Calculated properties

At the r2SCAN+U and HSE06 level, FeTi2O5 (Cmcm) shows a high-frequency dielectric constant ε∞ of 5.06, an ionic permittivity of 17.8, an index of refraction of 2.25, a linear birefringence of 0.100, a below-bandgap Fresnel reflectance of 0.148 and an optical polarizability of 12.8 Å³ per formula unit.
At the HSE06 level, rhombohedral ferric hypophosphite (R-3) shows a high-frequency dielectric constant ε∞ of 3.03, an index of refraction of 1.74, a linear birefringence of 0.103, a below-bandgap Fresnel reflectance of 0.073 and an optical polarizability of 15.7 Å³ per formula unit.
At the HSE06 level, monoclinic Ba2NbN3 (C2/c) shows a high-frequency dielectric constant ε∞ of 5.56, an index of refraction of 2.36, a linear birefringence of 0.066, a below-bandgap Fresnel reflectance of 0.164 and an optical polarizability of 17.4 Å³ per formula unit.
According to r²SCAN, wolframite-type scandium niobate has a high-frequency dielectric constant ε∞ of 4.98, an ionic permittivity of 20.1, an index of refraction of 2.23, a linear birefringence of 0.127, a below-bandgap Fresnel reflectance of 0.145 and an optical polarizability of 9.51 Å³ per formula unit.
According to HSE06, monoclinic Na3P3O6N3H3·H2O (C2) has a high-frequency dielectric constant ε∞ of 2.38, an index of refraction of 1.54, a linear birefringence of 0.016, a below-bandgap Fresnel reflectance of 0.046 and an optical polarizability of 16.7 Å³ per formula unit.
When MgTi2O5 (Cmcm) is measured, the refractive index is 2.19 (at 589 nm, middle principal value). At the r²SCAN level, pseudobrookite magnesium dititanate shows a high-frequency dielectric constant ε∞ of 4.70, an ionic permittivity of 18.7, an index of refraction of 2.17, a linear birefringence of 0.135, a below-bandgap Fresnel reflectance of 0.136 and an optical polarizability of 12.0 Å³ per formula unit.
At the r2SCAN and r2SCAN+rVV10 level, orthorhombic Li(NH3)I (Cmc21) shows a high-frequency dielectric constant ε∞ of 2.78, an index of refraction of 1.67, a linear birefringence of 0.047, a below-bandgap Fresnel reflectance of 0.063, an optical polarizability of 8.43 Å³ per formula unit and a highest polar longitudinal optical phonon frequency of 3530 1/cm.
At the r²SCAN level, MgZnSnO4 (Imma) shows a high-frequency dielectric constant ε∞ of 3.66, an ionic permittivity of 5.77, an index of refraction of 1.91, a linear birefringence of 0.067, a below-bandgap Fresnel reflectance of 0.098 and an optical polarizability of 9.00 Å³ per formula unit.
At the r2SCAN+U and HSE06 level, tetragonal ZnIn2CrF6 (I4/mmm) (remark: has imaginary modes) shows a high-frequency dielectric constant ε∞ of 3.51, an index of refraction of 1.87, a linear birefringence of 0.033, a below-bandgap Fresnel reflectance of 0.092, an optical polarizability of 16.0 Å³ per formula unit and a highest polar longitudinal optical phonon frequency of 511 1/cm.
At the r²SCAN level, monoclinic GaAl2P3 (Cc) shows a high-frequency dielectric constant ε∞ of 7.97, an ionic permittivity of 2.15, an index of refraction of 2.82, a linear birefringence of 0.002, a below-bandgap Fresnel reflectance of 0.227 and an optical polarizability of 20.5 Å³ per formula unit.
At the r²SCAN level, monoclinic Al4TiO8 (C2/m) shows a high-frequency dielectric constant ε∞ of 3.48, an ionic permittivity of 18.2, an index of refraction of 1.87, a linear birefringence of 0.169, a below-bandgap Fresnel reflectance of 0.091 and an optical polarizability of 14.3 Å³ per formula unit.
According to HSE06, KMgP (P4/nmm) has a high-frequency dielectric constant ε∞ of 5.35, an index of refraction of 2.31, a linear birefringence of 0.230, a below-bandgap Fresnel reflectance of 0.157 and an optical polarizability of 10.6 Å³ per formula unit.
At the HSE06 level, tetragonal Ba2Nd2Cu2Ti2O11 (P4/mmm) shows a high-frequency dielectric constant ε∞ of 4.98, an index of refraction of 2.23, a linear birefringence of 0.121, a below-bandgap Fresnel reflectance of 0.145 and an optical polarizability of 32.9 Å³ per formula unit.
At the HSE06 level, monoclinic KInP2S7 (C2) shows a high-frequency dielectric constant ε∞ of 4.32, an index of refraction of 2.08, a linear birefringence of 0.278, a below-bandgap Fresnel reflectance of 0.123 and an optical polarizability of 35.4 Å³ per formula unit.
When CdCO3 (R-3c) is measured, the refractive index is 1.83 (at 589 nm, in the basal plane, tabulated mineral optical data). According to HSE06, otavite (CdCO3) (R-3c) has a high-frequency dielectric constant ε∞ of 3.00, an index of refraction of 1.73, a linear birefringence of 0.206, a below-bandgap Fresnel reflectance of 0.072 and an optical polarizability of 5.49 Å³ per formula unit.
At the HSE06 level, tetragonal MnRhSnO6 (P42nm) shows a high-frequency dielectric constant ε∞ of 7.42, an index of refraction of 2.72, a linear birefringence of 0.099, a below-bandgap Fresnel reflectance of 0.214 and an optical polarizability of 15.6 Å³ per formula unit.